Simulation summary

| Formula | Symmetry | Case | Method | Result | measured |
|---|---|---|---|---|---|
| ordered In0.25Ga0.75N | Pm | uniaxially strained by +2% along [010], zero transverse strain | HSE06@PBE | calculated band-gap energy 1.88 eV | In0.25Ga0.75N (alloy, P63mc): band gap = 2.55 eV (film, 105 nm, 295 K, optical transmission) |
| lithium lanthanum tin oxide (LiLaSn2O6) | P4/mmm | - | PBEsol | calculated lowest direct band-gap energy E_dir 2.265 eV | - |